DFT results

SnGeCO (R3m, no. 160); DFT-PBE; ΔEf 0.09 eV per atom
Hf3MoN4 (Imm2); PET-OMat-S (machine-learned potential); ΔEf -1.39 eV per atom
TaHfC₂ (Pm, no. 6); DFT-r2SCAN; ΔEf -0.99 eV per atom
magnesium metasilicate (Ibam, no. 72); PBE+D3(BJ); ΔEf -2.83 eV per atom; vs lab value: MgSiO3 (enstatite, Pbca): formation enthalpy = -1545.1 kJ/mol (298 K)
AlLiBa₂O₄ (P4/mmm, no. 123); DFT (LDA) (remark: doubtful: it includes the strain energy of another functional's geometry); ΔEf -3.04 eV per atom
Ni₂Ir₄Ge₃ (Amm2, no. 38); PET-OMat-S (machine-learned potential); ΔEf -0.08 eV per atom
ZnCa₂N₂ (I4/mmm, no. 139); DFT (LDA) (remark: doubtful: it includes the strain energy of another functional's geometry); ΔEf -1.00 eV per atom; vs lab value: formation enthalpy = -379 kJ/mol (298 K, calorimetry)
NbTaN₂ (P6̄m2, no. 187); MS2 (remark: doubtful: it includes the strain energy of another functional's geometry); ΔEf -1.10 eV per atom